{"formula": "BaSrScNbO6", "sg": "R3", "xc": "DFT (r2SCAN)", "atomic volume [Å³ per atom]": 13.6}
{"formula": "ReNbSe4", "case": "freestanding sheet", "xc": "DFT (LDA)", "electron affinity (EA) [eV]": 4.26}
{"formula": "BaMnAs2O8", "sg": "C2/m", "xc": "MACE-MPA-0 (machine-learned potential)", "Voigt–Reuss–Hill shear modulus [GPa]": 33.59, "polycrystalline Young's modulus (Hill) [GPa]": 83.92, "Poisson's ratio (Hill)": 0.249, "longitudinal wave speed cL in a polycrystal [km/s]": 4.830, "polycrystalline transverse sound velocity [km/s]": 2.792, "Debye temperature from elastic wave velocities [K]": 373.4}
{"formula": "ordered Cd0.8Zn0.2S", "sg": "I-4m2", "xc": "hybrid DFT (HSE06)", "calculated smallest direct gap [eV]": 2.261, "median photon energy hν for optical transitions [eV]": 6.992}
{"formula": "HfBi2PbO6", "sg": "R3", "case": "with the lattice vectors of CaBi2HfO6", "xc": "DFT (r2SCAN)", "Voigt–Reuss–Hill shear modulus [GPa]": 12.85, "polycrystalline Young's modulus (Hill) [GPa]": 37.01, "C11 [GPa]": 197.5, "C12 [GPa]": 187.7, "C13 [GPa]": 81.12}
{"formula": "RbFeF6", "sg": "R-3m", "case": "on the lattice of RbRuF6", "xc": "DFT-PBEsol", "magnetization M [Bohr magnetons per atom]": 0.38}
{"formula": "Al2V5C3", "sg": "R-3m", "xc": "PET-OMat-S (machine-learned potential)", "atomic volume [Å³ per atom]": 11.5}
{"formula": "SnS2O6", "sg": "P-3m1", "xc": "rev-vdW-DF2", "atomic volume [Å³ per atom]": 14.9}
{"formula": "Ni3Pd2Fe2", "sg": "C2/m", "xc": "vdW-DF", "calculated energy gap [eV]": 0.00}
{"formula": "PtNi2Ti", "sg": "P4/mmm", "xc": "SevenNet-0 (machine-learned potential)", "bulk elastic modulus [GPa]": 179}
{"formula": "Ca4Nb2O9", "sg": "P63/m", "xc": "DFT-PBEsol", "atomic volume [Å³ per atom]": 13.7}
{"formula": "Ag3PS4", "sg": "Pmn21", "case": "+4.5% shear strain between [001] and [010]", "xc": "hybrid DFT (HSE06)", "calculated smallest direct gap [eV]": 2.286, "energy difference ΔE with respect to the unstrained lattice [meV atom⁻¹]": 1.739, "τ [GPa]": 0.562, "observed": "unstrained Ag3PS4 (Pmn21): band gap = 2.43 eV (powder, diffuse reflectance)"}